First-principles data

Calculations on monoclinic Ba₂V₄Te₃O₁₈ in C2/c, monoclinic with r2SCAN+rVV10 yield a lattice parameter a of 19.708 Å, a length of lattice vector b of 5.555 Å, a lattice parameter c of 14.735 Å and a β of 98.94 °. Calculations on chalcopyrite CdGeP₂ in I4̄2d, tetragonal with PBE0 yield a lattice parameter a of 5.756 Å and a lattice parameter c of 10.833 Å. As measured, it has a = 5.74 Å. Calculations on half-Heusler HfCoSb in F4̄3m, cubic with vdW-DF-cx yield a lattice parameter a of 5.999 Å. Experiment gives it a = 6.04 Å. With r2SCANh, we obtain for orthorhombic LaRh in Cmcm, orthorhombic a lattice parameter a of 3.977 Å, a length of lattice vector b of 11.499 Å and a lattice parameter c of 4.125 Å.